Computed values

With LDA, we obtain for BaPb2P2 in P-3m1 a Voigt–Reuss–Hill shear modulus of 8.31 GPa, a Hill Young's modulus E_H of 23.43 GPa, an elastic tensor component C11 of 64.66 GPa, an elastic tensor component C12 of 61.27 GPa, an elastic tensor component C13 of 25.44 GPa and an elastic tensor component C33 of 52.64 GPa.
Measurements on HfO2 (P21/c) find a shear modulus of 109.2 GPa (powder, sonic resonance at room temperature). Measurements on HfO2 (monoclinic, P21/c) find a Young's modulus of 246 GPa (ceramic, 298 K). With PBEsol, we obtain for anatase HfO2 in I41/amd a Voigt–Reuss–Hill shear modulus of 50.00 GPa, a Hill Young's modulus E_H of 138.3 GPa, an elastic tensor component C11 of 380.1 GPa, an elastic tensor component C12 of 107.2 GPa and an elastic tensor component C13 of 148.8 GPa.
Calculations on Y2InN3 in P-3m1 with PET-OMat-S (machine-learned potential) yield a Voigt–Reuss–Hill shear modulus of 85.17 GPa, a Hill Young's modulus E_H of 215.3 GPa, an elastic tensor component C11 of 293.8 GPa, an elastic tensor component C12 of 94.09 GPa, an elastic tensor component C13 of 77.87 GPa and an elastic tensor component C33 of 280.6 GPa.
With PET-OMat-S (machine-learned potential), we obtain for ZrTaNb2N4 in P4mm a Voigt–Reuss–Hill shear modulus of 103.8 GPa, a Hill Young's modulus E_H of 277.3 GPa, an elastic tensor component C11 of 459.3 GPa, an elastic tensor component C12 of 281.4 GPa, an elastic tensor component C13 of 152.1 GPa and an elastic tensor component C33 of 458.6 GPa.